DFT results

We ran v2-sregTM on B₆NP₅ in Pmm2, #25 and found that its calculated minimum vertical band gap is 0.991 eV.
We ran GW (G0W0@HSE06) on RbNaZnO₂ in I4mm, #107 and found that its calculated minimum vertical band gap is 4.248 eV.
When CaPbSn₂Te₄ in P2/m, #10 is calculated with GGA-PBEsol, the calculated minimum vertical band gap is 0.467 eV.
Measurements on unstrained GeO2 (rutile, P42/mnm) find a band gap of 4.68 eV. When β-cristobalite-type germanium oxide in I4̄2d, #122 (uniaxial strain ∥ [001]: +1.2%) is calculated with HSE06 hybrid DFT, the calculated minimum vertical band gap is 6.011 eV, the total energy per atom referenced to zero strain is 0.280 meV atom⁻¹ and the stress along the uniaxial loading direction (positive for tension) is 0.480 GPa.
When CdTiSeO₆ in P312, #149 is calculated with B3LYP, the calculated minimum vertical band gap is 3.788 eV, the G_VRH is 49.45 GPa, the modulus of elasticity (Hill average) is 131.2 GPa, the elastic modulus C11 is 276.4 GPa, the elastic modulus C12 is 143.0 GPa and the elastic modulus C13 is 62.32 GPa.
When Ba₂TiSnO₆ in Fm3̄m, #225 (at p = 6 GPa) is calculated with BLYP, the calculated minimum vertical band gap is 2.499 eV.
When half-Heusler LiMgSb in F-43m (on the lattice of LiMgBi) is calculated with WC, the calculated minimum vertical band gap is 1.416 eV.
We ran RS-DDH on LiIn₂SbTe₂ in I4̄m2, #119 (under biaxial strain of +0.75% in the (110) plane) and found that its calculated minimum vertical band gap is 1.052 eV.
We ran GAM on ZnN6 in P21/c (-0.75% uniaxial strain along [010]) and found that its calculated minimum vertical band gap is 3.982 eV.
When GaAl4N5 in Imm2 (+0.5% uniaxial strain along [100]) is calculated with HSE06 hybrid DFT, the calculated minimum vertical band gap is 4.443 eV.
When SrC₂N₂Se₂ in C2/c, #15 is calculated with GW (G0W0@r²SCAN), the calculated minimum vertical band gap is 5.843 eV.
When RbLiBr₂ in Immm, #71 (uniaxial strain ∥ [100]: +1.5%) is calculated with r2SCAN meta-GGA, the calculated minimum vertical band gap is 4.880 eV.
When RbLiCdO₂ in C2/m, #12 is calculated with HISS, the calculated minimum vertical band gap is 3.376 eV.
When Sr₂CdSe₃ in Immm, #71 is calculated with r²SCAN+D3(BJ), the calculated minimum vertical band gap is 2.017 eV.
As measured, unstrained MgTe (β, wurtzite, P63mc) has a band gap of 3.49 eV (direct). When wurtzite MgTe in P63mc (+1.5% biaxial strain in the (0001) plane, other dimensions held) is calculated with r2SCAN meta-GGA, the calculated minimum vertical band gap is 2.963 eV.
Experimentally, unstrained SnO2 (rutile, P42/mnm) has a band gap of 3.8 eV (powder, UV-vis-NIR diffuse reflectance). We ran DD-r²SCANH on rutile tin(IV) oxide (applied [100]–[001] shear of +4.5%) and found that its calculated minimum vertical band gap is 3.675 eV.
Measurements on unstrained GaN (P63mc) find a band gap of 3.4 eV (bulk). We ran LAK on gallium mononitride (applied [0001]–[11̄00] shear of +1.5%) and found that its calculated minimum vertical band gap is 2.684 eV.
When K₂NaLiSe₂ in P4̄m2, #115 is calculated with evGW@r²SCAN, the calculated minimum vertical band gap is 4.792 eV.
We ran HSE06 hybrid DFT on GaB₃P₃Sb in Cm, #8 and found that its calculated minimum vertical band gap is 1.141 eV.
We ran HSE06 hybrid DFT on Ba2MgSeO6 in Fm-3m and found that its calculated minimum vertical band gap is 2.885 eV.
Experiment gives unstrained SnO (P4/nmm) a smallest direct gap of 2.5 eV. When tin(II) oxide in Pmn2₁, #31 (applied [100]–[010] shear of +1.5%) is calculated with HISS, the calculated minimum vertical band gap is 3.075 eV.
When Al5P2Sb3 in Imm2 is calculated with HISS+SOC, the calculated minimum vertical band gap is 1.528 eV.
We ran HISS on MgZn₂S₃ in Imm2, #44 and found that its calculated minimum vertical band gap is 4.250 eV.
We ran HSE06 hybrid DFT on CsNbS₃ in Amm2, #38 and found that its calculated minimum vertical band gap is 2.435 eV and its harmonic mean of the directional hole effective masses is 0.782 m_e.